First-principles data

orthorhombic AlSb (Immm) | PET-OMAD-S (machine-learned potential) | volume 22.4 Å³ per atom; vs observed: AlSb (F-43m): volume 28.86 Å³/atom (diffraction)
monoclinic Pb2SiN2Cl2 (C2/m), pressurized to 6 GPa | rVV10 | volume 18.8 Å³ per atom
GeSnO4 (P-4m2) | rigid-ion Morse (force field) | volume 11.3 Å³ per atom
tetragonal Y2SrSi2 (P4mm), [001] axis strained uniaxially by -2% | SevenNet-0 (machine-learned potential) (remark: doubtful: it relaxed to a cell whose proportions differ from the given one's by over 8%) | volume 35.9 Å³ per atom
rhombohedral ordered Ge0.75Si0.25 (R3m), biaxial ε_∥ = -2%, (10-10) plane | PET-OMAD-S (machine-learned potential) | volume 21.4 Å³ per atom
hexagonal AlHf (P-6m2) | MACE-MPA-0 (machine-learned potential) | volume 19.4 Å³ per atom
Hf5N5O2 (C2/m), +1.6% biaxial strain in the (001) plane | rSCAN | volume 11.7 Å³ per atom
Sn2Si2Ge3C (Cm), +1.5% biaxial strain in the (100) plane | PET-OMat-S (machine-learned potential) | volume 22.5 Å³ per atom
hexagonal MoPBr (P-6m2), pressurized to 1.5 GPa | DFT-LDA | volume 17.3 Å³ per atom
trigonal MoNbCSi (P3m1) | DFT (PBE) | volume 13.3 Å³ per atom
rock-salt PbTe (Fm-3m) | DFT (PBE) | volume 35.9 Å³ per atom; vs observed: volume 33.61 Å³/atom (298 K, diffraction)
V2FeSi (Fm-3m) | DFT (PBE) (remark: not the ground state) | volume 12.6 Å³ per atom
tetragonal HfO2, pressurized to 9 GPa | PET-OMat-S (machine-learned potential) | volume 10.7 Å³ per atom; vs observed: HfO2 (P21/c) at ambient pressure: volume 11.53 Å³/atom (diffraction)
tetragonal Cu3Sr2O4Br2 (I4/mmm) | PW91 (remark: doubtful) | volume 18.8 Å³ per atom; vs observed: volume 18.22 Å³/atom (diffraction)
monoclinic Cd6MgO7 (C2/m) | DFT (PBEsol) | volume 12.5 Å³ per atom
Mg2ZrO4 (Imma), +2% uniaxial strain along [010] | DFT (PBEsol) | volume 11.9 Å³ per atom